## hexagonal MnSe (P63/mmc, hexagonal), ↑↑↓↓ spin order
HISS results
remark: doubtful: the result may owe much to the strain of another method's geometry
energy relative to the solution from a ferromagnetic initial guess: -138.8 meV per Mn atom

## orthorhombic GeSe, P = 2 GPa
r2SCAN+rVV10 results
theoretical direct band gap: 0.898 eV
measured: GeSe (orthorhombic layered, Pnma) at ambient pressure: smallest direct gap 1.21 eV (300 K, photoreflectance)

## Cu2Al3 (I4/mmm)
r2SCAN results
theoretical Eg: 0.00 eV

## ClTeY, 2D sheet, at the lattice parameters of BiTeCl
PBEsol results
remark: doubtful
conduction band minimum below the vacuum level: 4.29 eV

## trigonal NiSn4 (P3121, trigonal)
rev-vdW-DF2 results
theoretical Eg: 0.00 eV

## Pd3Ta2S8 (P-3m1)
r2SCAN+D3(BJ) results
remark: doubtful
hole eff. mass (directional harmonic avg.): 1.756 m₀

## Mn5SeTe4 (I-4m2), spins ferromagnetic
PBEsol results
V/N: 29.0 Å³/atom

## monoclinic CoCuO7Sb2 (C2, monoclinic), P = 8 GPa
PBEsol results
remark: doubtful
V/N: 11.1 Å³/atom

## Fe3Co4Sn2 (P-3m1), on the lattice of Fe3Co4Ge2
HISS results
magnetic moment: 1.60 μB/atom

## tetragonal Cs2F5NaNbO (I4mm, tetragonal), uniaxially strained by +1% along [110]
LAK results
DOS near EF (about ±0.2 eV): 0.547 states/eV per atom

## TaNi3 (Pmmn), -0.5% biaxial strain in the (001) plane
PBEsol results
V/N: 11.8 Å³/atom
measured: unstrained TaNi3 (Pmmn): volume 12.34 Å³/atom (diffraction)

## Sr4Pd8Bi3Sb (Fmm2), +3% biaxial strain in the (010) plane, other dimensions held
r2SCAN-L results
DOS near EF (about ±0.4 eV): 0.436 states/eV per atom

## orthorhombic BrF3PdTl2 (Amm2, orthorhombic), shear strain of +6.75% between the [001] and [100] directions
r2SCAN results
strain-induced change in total energy: 2.371 meV/atom
tangential stress: 0.508 GPa

## UIrAl (P-62m)
SevenNet-l3i5 (machine-learned potential) results
V/N: 18.9 Å³/atom

## tetragonal Co2NbSi4Ta (P-4m2, tetragonal)
PET-OMat-S (machine-learned potential) results
remark: without LO-TO splitting
maximum zone-center phonon frequency (no LO-TO splitting): 395 cm-1

## VMo2S4 (C2/m)
PBEsol+SOC results
magnetic moment: 0.33 μB/atom

## monoclinic Al2As5BGaIn (Cm, monoclinic)
TASK results
effective mass of electrons: 0.32 m₀

## orthorhombic HgMgTe2 (Pmn21, orthorhombic), uniaxially strained by -1.5% along [010]
HSE06 results
effective mass of electrons: 0.11 m₀

## In5Br4I (C2/m), +1.2% shear strain between [001] and [010]
PBEsol results
remark: doubtful
effective mass of electrons: 0.22 m₀

## TaMo2N3 (R32)
HSE06 results
bulk modulus K: 384 GPa

## trigonal Al2Cu3FeHf2 (P3m1, trigonal)
PET-OMat-S (machine-learned potential) results
elastic tensor component C44: 57.76 GPa
Voigt-Reuss-Hill Poisson ratio ν_VRH: 0.303
longitudinal wave velocity of the polycrystalline aggregate: 4.840 km s⁻¹
vt (polycrystal): 2.572 km s⁻¹
Debye temperature ΘD from the average sound velocity: 346.5 K

## monoclinic Cd2SSe3Te6Zn8 (Pm, monoclinic)
PBEsol results
V/N: 26.5 Å³/atom

## ZrSe3 (P21/m), +1.5% shear strain between [010] and [100]
r2SCAN+D3(BJ) results
theoretical Eg: 0.58 eV
measured: unstrained ZrSe3 (ZrSe3 type, P21/m): optical gap 1.2 eV (optical absorption)

## orthorhombic AlNi5 (Cmmm, orthorhombic)
HSE06 results
DOS near EF (about ±0.2 eV): 0.236 states/eV per atom
electron spin polarization in an energy window around EF: -9.80 %
maximum site-projected spin moment: 0.797 Bohr magnetons

## tetragonal MgPbSe3Sn (I4mm, tetragonal)
r2SCAN results
density ρ: 6.136 g/cm3
avg. NN distance rNN: 2.738 Å
lattice constant a: 4.226 Å
lattice constant c: 17.79 Å
average of the 2 shortest interatomic distances from the Mg site: 2.658 Å

## trigonal C2Hf3S2Ti (P-3m1, trigonal)
r2SCAN+rVV10 results
theoretical Eg: 0.00 eV

## B1 CTa
HSE06 results
bulk modulus K: 353 GPa
measured: bulk modulus 330 GPa

## trigonal Cl6CuInTi (P312, trigonal)
r2SCAN results
remark: without LO-TO splitting
maximum zone-center phonon frequency (no LO-TO splitting): 299 cm-1

## Pt2Zn4GaSi (P-6m2)
TASK results
DOS near EF (about ±0.2 eV): 0.127 states/eV per atom

## orthorhombic PtSi4 (Ccce, orthorhombic)
rev-vdW-DF2 results
DOS near EF (about ±0.2 eV): 0.107 states/eV per atom

## orthorhombic Ag2Cs2MgMnS4 (C222, orthorhombic)
SevenNet-0+D3(BJ) (machine-learned potential) results
remark: without LO-TO splitting
maximum zone-center phonon frequency (no LO-TO splitting): 309 cm-1

## rhombohedral Bi2GaSbSe6 (R3m, rhombohedral)
r2SCAN+D3(BJ)-ATM results
V/N: 26.9 Å³/atom